| crystal | space group | system | lab value | functional | result |
|---|---|---|---|---|---|
| InSb2Se3 | P-3m1 | - | - | HSE06 hybrid DFT | calculated band gap 0.00 eV |
| orthorhombic Sc3Fe2Si3 | Cmcm | - | - | r2SCAN meta-GGA | largest atomic moment 1.81 μB; magnetisation 0.00 T; size of the spin polarisation at Fermi level 0.00 %; lead of parallel spins over the best other order -85 meV per magnetic atom |
| Mn2FeAl3 | P4/mmm | (110) surface | - | r2SCAN meta-GGA | surface energy 1.76 J/m2 |
| cubic LiPtAl2 | Fm-3m | - | volume 13.44 Å³/atom (diffraction) | r2SCAN meta-GGA | volume 13.8 Å³/atom |
| tetragonal Li2MgH4 | P4122 | - | - | HSE06 hybrid DFT | calculated least direct gap 4.80 eV |
| tetragonal ordered AlAs0.5P0.5(103) surface | I-42d | - | - | r²SCAN+rVV10 | surface energy 1.33 J/m2 |
| tetragonal LaCo2Ge2 | I4/mmm | - | - | r2SCAN meta-GGA | largest atomic moment 1.15 μB; magnetisation 0.00 T; size of the spin polarisation at Fermi level 0.00 %; lead of parallel spins over the best other order -25 meV per magnetic atom |
| hexagonal Zr5Si3H | P63/mcm | - | - | r2SCAN meta-GGA | calculated band gap 0.00 eV |
| murdochite-type Mg6MnO8 | - | - | - | r2SCAN meta-GGA | largest atomic moment 2.55 μB; magnetisation 0.00 T; lead of parallel spins over the best other order -3 meV per magnetic atom |
| cubic TiV2O4 | Fd-3m | - | - | r²SCAN+U | calculated least direct gap 1.38 eV |
| monoclinic Tb4AlTe3 | P2/c | - | - | r²SCAN+rVV10 | energy of formation -1.31 eV/atom |
| Er3Co2Ga4 | P-6 | (10-11) surface | - | r2SCAN meta-GGA | surface energy 1.49 J/m2 |
| cubic TlUO3(110) surface | Pm-3m | - | - | r2SCAN meta-GGA | surface energy 0.90 J/m2 |
| YScO3 | Pnma | - | - | diffusion Monte Carlo on cohesion (with LDA's fixed nodes, against r²SCAN) | correction by diffusion Monte Carlo to the cohesive energy 0.06 eV per atom |
| orthorhombic Pr3Pd2Ge3 | Cmcm | treated as non-magnetic | - | r2SCAN meta-GGA | density 7.61 g/cm³; states at Fermi level 0.323 per eV per atom |
| cubic SrCaGe | F-43m | - | - | r2SCAN meta-GGA | density 3.27 g/cm³; energy above competing phases 60 meV/atom; cohesive energy 3.26 eV/atom |